DFT results

Compound; Space group; System; Method; V/N [Å³/atom]; experiment
CrMg3; I4/mmm; -; DFT (PBEsol); 19.9; -
UNi4In; F-43m; -; SevenNet-0 (machine-learned potential); 14.3; -
Ga7AlS8; P3m1; (0001) biaxial strain, ε = +2%; HSE06+D3; 22.7; -
PbS; Amm2; -; PET-OMAD-S (machine-learned potential); 28.8; PbS (Fm-3m): volume 26.06 Å³/atom (250 K, diffraction)